Calculated properties

Formula	Space group	System	Method	Average volume per atom [Å3/atom]	lab value
zinc-blende Sn0.5Ge0.5	-	under biaxial strain of -0.5% in the (110) plane	PBE	29.9	-
chalcopyrite GaAgSe2	-	-	r2SCAN	24.9	volume = 24.42 Å³/atom (diffraction)
GdYPt2Sb2 (gadolinium yttrium platinum antimonide)	R3m	-	PET-OMat-S (machine-learned potential)	24.4	-
ordered Cd0.75Zn0.25S0.375Se0.625	R3m	-	PET-OMAD-S (machine-learned potential)	20.3	-